DFT results

Compound & Symmetry & Case & Method & Remark & Result & observed \\
\hline
WTiSiGe3 & C2 & neutral Ge vacancy (next to 7 Ge, 2 Si, 2 Ti and 3 W), 36-atom cell, from the pure elements & r2SCAN & - & E$_f$ 0.59 eV & - \\
orthorhombic V$_3$W$_2$Mo$_3$ (100) & Immm & film thickness 6.1 Å & HSE06 & doubtful: it includes the strain energy of another functional's geometry & surface energy γ 3.65 J m-2 & - \\
BaMgCu & P4/nmm & - & PET-OMat-S (machine-learned potential) & - & c$_{44}$ 9.45 GPa; Poisson's ratio (Voigt–Reuss–Hill average) 0.285; longitudinal acoustic velocity (polycrystalline average) 2.885 km s⁻¹; aggregate shear-wave velocity V$_S$ 1.581 km s⁻¹; Debye temperature from elastic constants 167.5 K & - \\
trigonal Pb$_7$Sn$_2$ & P$\bar{3}$1m & - & HSE06 & doubtful: it includes the strain energy of another functional's geometry & heat of formation 0.04 eV per atom & - \\
SnS2 & Fd-3m & Te substituting for S, 1 in 32 & HSE06 & - & substitution energy E$_{sub}$ 0.75 eV & - \\
fluorite-type RaF$_2$ (311) & - & film thickness 9.5 Å & PBEsol & - & surface energy γ 0.67 J m-2 & - \\
orthorhombic Cu$_2$GaAlO$_4$ & Pmma & neutral F interstitial defect, 32-atom supercell & PBEsol & - & computed largest E$_g$ near the Fermi energy 0.682 eV; computed E$_{LUMO}$ − E$_{HOMO}$ 0.034 eV & undoped CuAl0.5Ga0.5O2 (alloy, R-3m): band gap 2.84 eV (optical absorption) \\
K2Li3I5 & C2/m & - & RS-DDH & - & computed largest E$_g$ near the Fermi energy 6.088 eV; computed E$_{LUMO}$ − E$_{HOMO}$ 6.088 eV & - \\
hexagonal BaAgBi & P6$_3$/mmc & - & PET-OMAD-S (machine-learned potential) & - & cell volume per atom 32.1 A^3/atom & volume 32.17 Å³/atom (293 K, diffraction) \\
hexagonal Ti$_2$Co$_3$Si (10$\bar{1}$0) & P6$_3$/mmc & film thickness 8.3 Å & MACE-MPA-0 (machine-learned potential) & - & surface energy γ 2.55 J m-2 & - \\
tetragonal Sr$_4$CaZn & P4/mmm & - & PET-OMat-S (machine-learned potential) & - & G$_{VRH}$ 8.90 GPa; Young's modulus (Voigt–Reuss–Hill average) 22.23 GPa; c$_{11}$ 32.27 GPa; c$_{12}$ 3.10 GPa; c$_{13}$ 9.77 GPa; c$_{33}$ 23.11 GPa & - \\
tetragonal MnPdAl$_2$ (110) & P4/mmm & film thickness 8.0 Å & PET-OMat-S (machine-learned potential) & - & surface energy γ 1.52 J m-2 & - \\